We ran r²SCAN+rVV10 on Ge substituting for Bi in Na3BiO4 in P2/c (1 in 4) and found that its net spin magnetic moment per cell is 1 Bohr magnetons and its largest local spin magnetic moment μ_spin is 0.413 Bohr magnetons.
We ran PET-OMat-S+D3(BJ) (machine-learned potential) on Bi substituting for Ge in pyrochlore Y2Ge2O7 in Fd-3m (1 in 8) and found that its substitution energy is 3.6 eV.
When Va_Ta^{0} in ZrTaN2 in P-6m2, No. 187 (36-atom supercell, referenced to the pure elements) is calculated with revPBE (remark: doubtful: it includes the strain energy of another functional's geometry), the defect formation enthalpy ΔH_f is 2.4 eV.
When a sheet of TiMo2VTe8 in Pm (1 layer) is calculated with PBE+D3(BJ), the mean nearest-neighbor separation is 2.715 Å, the thickness excluding van der Waals radii is 10.60 Å, the a is 3.400 Å and the b-axis lattice constant is 6.439 Å.
When the (11-20) surface of Ca2NF in R-3m (7.1 Å film) is calculated with PBE+D3, the calculated energy gap is 1.0 eV.
We ran optB88-vdW on Sb substituting for Ge (3-fold site) in SnGe2SeTe2 in P3m1 (1 in 8) (remark: doubtful) and found that its substitution energy is 0.8 eV.
Experiment gives bulk SbI3 (R-3) a band gap of 2.3 eV. We ran HSE06 on a sheet of rhombohedral SbI3 in R-3 (1 layer) and found that its calculated energy gap is 2.8 eV.
When Al2O3 (phase not stated) is measured, the mean surface energy is 0.905 J/m² (polycrystal). When the (110) surface of θ-Al2O3 in C2/m (5.7 Å film) is calculated with rigid-ion Morse (force field), the surface energy is 2.6 J/m^2.
When Mn_As^{0} in LiMnAs in P4/nmm, No. 129 (24-atom supercell, referenced to the pure elements) is calculated with PET-OMat-S (machine-learned potential), the defect formation enthalpy ΔH_f is 3.2 eV.
We ran PBEsol on MgCuAl4O8 in F-43m, No. 216 (remark: doubtful: the average over energy may be far from the value at the Fermi level itself, and can even change the other way) and found that its N(E) within ~0.4 eV of E_F is 0.239 states/eV per atom.
We ran PBEsol on B_Be (site 1 of 2) in Be3ZnO4 in I-42m, No. 121 (+0.5% biaxial strain in the (001) plane, 1/15 doping) and found that its calculated largest energy gap near the Fermi level is 4.223 eV and its calculated energy gap between occupied and unoccupied states is 0.000 eV.
When Sn2Ge3Se2Te3 in Cm, No. 8 is calculated with SevenNet-0 (machine-learned potential) (remark: without LO-TO splitting), the maximum zone-center phonon frequency (no LO-TO splitting) is 168 cm⁻¹.
When a (11-20)-oriented surface of In3AlP4 in P3m1, No. 156 (10.2 Å thick layer) is calculated with HSE06@PBE, the ionization potential (IP) is 5.8 eV.
When a (001)-oriented surface of germanium antimonide (GeSb) in Fm-3m, No. 225 (5.7 Å thick layer) is calculated with optB88-vdW, the N(E) within ~0.2 eV of E_F is 0.370 states/eV per atom.
We ran r2SCAN on a (110)-oriented surface of TiMoSi4 in F222, No. 22 (8.2 Å thick layer) and found that its electron work function is 4.3 eV.
When gray antimony (Sb) is calculated with vdW-DF-cx (remark: doubtful), the N(E) within ~0.4 eV of E_F is 0.169 states/eV per atom.
We ran PBE+D3 on N_i^{0} in GaAlN2 in C222, No. 21 (biaxial ε_∥ = -1.5% in (110) ({100} in cubic indices), 32 atoms/cell) and found that its net spin magnetic moment per cell is 1 Bohr magnetons and its largest local spin magnetic moment μ_spin is 0.428 Bohr magnetons.
When the (100) surface of W2Mo3 in C2/m (12.9 Å film) is calculated with PBE, the N(E) within ~0.2 eV of E_F is 0.756 states/eV per atom.
When the (010) surface of La3LuO6 in Cm (3.8 Å film) is calculated with SevenNet-l3i5 (machine-learned potential), the surface energy is 0.7 J/m^2.
We ran PBEsol on the (001) surface of delta′-Ti2N in I41/amd (8.8 Å film) and found that its total DOS at the Fermi energy is 0.511 states/eV per atom.
Experiment gives CrSi2 (P6222) a volume of 12.02 Å³/atom (diffraction). When C40 chromium disilicide in P6222, No. 180 is calculated with r2SCAN, the average volume per atom is 12 Å³/atom.
We ran LDA on a (010)-oriented surface of RuNiSi2 in Pmn21, No. 31 (16.4 Å thick layer) (remark: doubtful: it includes the strain energy of another functional's geometry) and found that its surface energy is 3.2 J/m^2.
We ran r²SCAN+D3(BJ)-ATM on AlGaB10N10As2 in P1 and found that its E_form is -1.0 eV/atom.
When Ga substituting for Sn in SnF4 in I4/mmm (1 in 5) is calculated with r²SCAN+D3(BJ), the net spin magnetic moment per cell is 1 Bohr magnetons and the largest local spin magnetic moment μ_spin is 0.248 Bohr magnetons.